First-principles data

Hf8NiCo3 (space group P4/mmm), +2.25% biaxial strain in the (001) plane, other dimensions held / DFT (r2SCAN) / net spin moment 0.29 μB per atom
TeAsBr (space group P3m1, no. 156) / RPA@r2SCAN / formation energy -0.28 eV/atom
Sr6IrO (space group P-31m, no. 162), under uniaxial strain of +0.8% in the [0001] direction / DFT (r2SCAN) / volume per atom 40.5 Å³/atom
Rb2InAsBr6 (space group R-3, no. 148) / DFT (LDA) / electron band mass 0.17 m_0
Ti2CuAl3 (space group P63/mmc), +1.2% shear strain between [11-20] and [0001] / DFT (PBEsol) / net spin moment 0.10 μB per atom
Mn3FePd4 (space group P2/m, no. 10), (001) in-plane biaxial strain of +0.5% / DFT (r2SCAN) / net spin moment 2.12 μB per atom
AgCu2Al3In (space group Amm2, no. 38) / DFT (r2SCAN) / electronic DOS in a window of about ±0.4 eV centered on the Fermi energy 0.345 states/eV per atom
TiSn3S7Se (space group R3m, no. 160) / PET-MAD-S 1.6 (machine-learned potential) / volume per atom 23.3 Å³/atom
ScNiAl2 (space group Cmcm), +3.6% uniaxial strain along [100] / DFT (r2SCAN) / d_max from Ni to its first coordination shell 2.976 Å / mean strain normal to the load axis -1.121 %
BiSbTe2Se2 (space group Cm, no. 8), under an applied pressure of 0.5 GPa / PBEsol+D3(BJ) (remark: doubtful: the gap is so narrow that the bands may be crossed or inverted) / calculated minimum direct band gap 0.176 eV
ScPtAu2 (space group P4/mmm, no. 123) / hybrid DFT (HSE06) / formation energy -0.71 eV/atom
Rh2NiAgAl4 (space group Amm2, no. 38), under an applied pressure of 10 GPa / hybrid DFT (HSE06) / electronic DOS in a window of about ±0.2 eV centered on the Fermi energy 0.269 states/eV per atom
SrCaO2 (space group R-3m, no. 166), (0001) in-plane biaxial strain of +1% / hybrid DFT (HSE06) / electron band mass 0.53 m_0
V2Hf2C3 (space group R3m, no. 160) / MACE-MPA-0 (machine-learned potential) / formation energy -0.60 eV/atom
SrCu2O2 (space group I41/amd, no. 141), (001) in-plane biaxial strain of +1% / DFT (r2SCAN) / electron band mass 1.30 m_0
Sr2FeTaO6 (space group P4/mmm, no. 123) / LDA (VWN) / net spin moment 0.36 μB per atom
TaSn2 (space group P6422, no. 181) / DFT (r2SCAN) / volume per atom 20.5 Å³/atom; vs measured: TaSn2 (Fddd): volume = 22.04 Å³/atom (diffraction)
rhombohedral bismuth ferrite, shear strain of +5.4% between the [0001] and [11-20] directions / DFT (PBEsol) (remark: doubtful: two programs disagree under PBEsol) / orientationally averaged effective hole mass (harmonic average) 2.611 m_0
Bi-IV (space group Cmce), -2% uniaxial strain along [010] / HSEsol / electronic DOS in a window of about ±0.2 eV centered on the Fermi energy 0.476 states/eV per atom / σ_uniaxial (tensile > 0) -1.104 GPa
MgV2O4 (space group Cmcm, no. 63), spin-polarized, FM / HSE12s / maximum atom-resolved spin moment 1.643 Bohr magnetons; vs measured: MgV2O4 (tetragonally distorted spinel, I-4m2): ordered moment = 0.47 μB (for V, neutron diffraction)
RbAgCdS2 (space group P2/c, no. 13) / OFR2 / orientationally averaged effective hole mass (harmonic average) 0.968 m_0
BaCuBiS3 (space group P21/m, no. 11), under uniaxial strain of +1.5% in the [010] direction / N12-SX / calculated minimum direct band gap 1.821 eV
Mn4NiCu5 (space group P3m1, no. 156) / DFT (PBEsol) (remark: not the ground state; doubtful) / crystal density 9.047 g/cm3 / mean nearest-neighbor separation 2.427 Å / unit cell dimension a 2.476 Å / c lattice constant 20.61 Å / mean distance d_avg of the 12 nearest atoms from the Mn site 2.476 Å
Ir4Rh4Zn4Al3In (space group P-42m, no. 111) / DFT (LDA) (remark: doubtful) / electronic DOS in a window of about ±0.4 eV centered on the Fermi energy 0.338 states/eV per atom
PtPd2Au (space group P4/mmm, no. 123) / rMS-RPBEl / electronic DOS in a window of about ±0.2 eV centered on the Fermi energy 1.432 states/eV per atom / average Fermi velocity 2.837 10⁵ m/s
V2W2Mo3 (space group C2/m) / DFT (r2SCAN) / minimum first-shell distance around W 2.668 Å / d_max from W to its first coordination shell 2.726 Å
sulfur (space group Cmcm, no. 63), under an applied pressure of 3 GPa / HSE06+D3 / calculated energy band gap 1.59 eV; vs measured: S (orthorhombic, Fddd) at ambient pressure: band gap = 2.6 eV
NiBiF5 (space group C2/c, no. 15), 90° spin-spiral state / LDA+U / maximum atom-resolved spin moment 1.706 Bohr magnetons / energy relative to the FM-initialized state -7.955 meV per Ni atom
C12H16HgN2S8 (space group C2/m) / DFT (LDA) / calculated energy band gap 1.15 eV
Ag4Cd2SiGeSe4Te4 (space group C2) / hybrid DFT (HSE06) / electron band mass 0.13 m_0
Cu3VSe2Te2 (space group I-4m2, no. 119) / MACE-MPA-0 (machine-learned potential) / formation energy -0.37 eV/atom
LiNb13O33 (space group C2/m, no. 12), shear strain of +2.25% between the [100] and [010] directions / DFT (r2SCAN) (remark: doubtful: the cells may differ in a second way, such as a distortion that only some of them made, so their differences needn't come from the stated change) / orientationally averaged effective hole mass (harmonic average) 7.726 m_0 / E_strain 0.353 meV/atom